Computed values

DFT (r2SCAN) gives ordered Cd0.5Hg0.5Te in No. 156 (ε_[11-20] = -1%, uniaxial) a mean transverse normal strain of 0.334 %. DFT-PBE predicts that Cu3Au-type PtNi3 (2 GPa) (remark: doubtful) has a mean carrier speed at the Fermi energy of 2.286 10⁵ m/s. DFT-PBE predicts that GaAl2BN4 in No. 40 has an E_form of -0.9 eV/atom. DFT-PBEsol gives LuIn3 in No. 221 (using the LaIn3 cell parameters) a B0 of 33 GPa. In the lab, unstrained Ta2O5 (rhombic) shows a density of 8.2 g/cm³. DFT (r2SCAN) predicts that Ta2O5 in No. 65 (ε_[100] = +0.8%, uniaxial) has a cell parameter a of 3.876 Å, a unit-cell edge length b of 13.00 Å, a c lattice constant of 3.863 Å, a theoretical density of 7.538 g/cm^3, a mean nearest-neighbour distance of 1.939 Å and a minimum first-shell distance around O of 1.903 Å. DFT-PBE predicts that Ni3Hg2Ga in No. 123 (ε_[110] = +1.5%, uniaxial) has a mean transverse normal strain of -0.557 %. Experiment gives LaCuOS (P4/nmm) a volume of 17.00 Å³/atom (diffraction). DFT-PBEsol predicts that LaCuOS in No. 129 has a volume of 16 Å³ per atom. Experiment gives unstrained BN (hexagonal, P63/mmc) a band gap of 6.4 eV (approximate). GW (G0W0 from PBE) predicts that h-BN ((0001) plane strained biaxially by +1%) has a theoretical bandgap energy of 4.8 eV.